beta-SrSi2 (I41/amd) by DFT-HSE06 -> calculated E_gap 0.00 eV [experiment: SrSi2 (P4132): band gap 0.04 eV (infrared optical conductivity)]
TiAl2 (Cmmm), at 6 GPa by DFT-r2SCAN -> cell volume per atom 15.0 Å³ per atom [experiment: TiAl2 (Cmmm) at ambient pressure: volume 16.09 Å³/atom (diffraction)]
Pt2Si (I4/mmm) by MACE-MPA-0 (machine-learned potential) (remark: doubtful) -> VRH shear modulus G 48.40 GPa, Hill-averaged Young's modulus 133.9 GPa, C11 250.4 GPa, C12 162.4 GPa, C44 51.58 GPa, Hill-averaged Poisson ratio 0.384
TiRu4Al3 (P4/mmm) by PET-OMat-S (machine-learned potential) -> cell volume per atom 13.9 Å³ per atom
BaAu2SiS3Se (P1) by MACE-MPA-0 (machine-learned potential) (remark: without LO-TO splitting) -> maximum zone-center phonon frequency (no LO-TO splitting) 450 1/cm
Pt4Ni5 (I4/mmm), +1.6% biaxial strain in the (001) plane by SevenNet-l3i5 (machine-learned potential) -> cell volume per atom 13.3 Å³ per atom
tetragonal ordered CuS0.8Te0.2 (I-4) by MACE-MPA-0 (machine-learned potential) -> formation energy per atom -0.17 eV/atom
NiAs-type PtSn (P63/mmc) by DFT-r2SCAN -> mass per unit volume 12.81 g/cm³, mean nearest-neighbour distance 2.748 Å, lattice constant a 4.140 Å, cell parameter along the c axis 5.480 Å, mean bond length between the Sn site and its 6 nearest neighbours 2.755 Å [experiment: density 13.18 g/cm³ (niggliite, nickeline group), a = 4.103, c = 5.428 Å (diffraction)]
rhombohedral PbCd6Te7 (R3m) by PET-OMat-S (machine-learned potential) -> formation energy per atom -0.42 eV/atom
monoclinic K2H2Te (C2/c) by PET-OMat-S (machine-learned potential) -> VRH shear modulus G 6.76 GPa, Hill-averaged Young's modulus 17.23 GPa, Hill-averaged Poisson ratio 0.274, longitudinal wave speed c_L in a polycrystal 2.977 km/s, polycrystalline transverse sound velocity 1.662 km/s, elastic-constant Debye temperature T_D 181.0 K
triclinic Co9AgCu2 (P-1), -1.5% (001) biaxial strain, out-of-plane dimension fixed by DFT-PBEsol -> density of states within about 0.4 eV of the Fermi energy 1.160 states/eV per atom, spin polarization around the Fermi energy -71.03 %, largest atomic spin magnetic moment 1.684 Bohr magnetons, total energy per atom referenced to zero strain 7.661 meV/atom, mean in-plane normal stress in the tension-positive convention -7.738 GPa
CsMg2Cu2As3 (Pmmm) by DFT-PBEsol -> cell volume per atom 22.7 Å³ per atom
MgHfSi2O7 (C2) by DFT-r2SCAN -> mean bond length between the Hf site and its 6 nearest neighbours 2.076 Å
trigonal AgInTe2 (P3m1), (0001) plane strained biaxially by -1.6% by DFT-PBEsol -> density of states within about 0.2 eV of the Fermi energy 0.199 states/eV per atom, average Fermi velocity 2.870 10⁵ m/s, total energy per atom referenced to zero strain 4.174 meV/atom, mean in-plane normal stress in the tension-positive convention -1.249 GPa
monoclinic InLuGe2O7 (C2/m) by DFT-PBEsol -> onset energy of strong light absorption (abs. coeff. 10/μm) 4.246 eV, optical reflectance for 589 nm light 11.45 %, refractive index at 589 nm 2.023, Im(ñ) at 589 nm 0.000, refractive index at 193 nm 2.212, Im(ñ) at 193 nm 0.646
triclinic Ge8H24N6NiO4 (P-1) by PBEsol+DMFT -> largest lasting magnetic moment of any d shell in the paramagnetic regime 1.801 Bohr magnetons, max. d-shell μ_inst 1.866 Bohr magnetons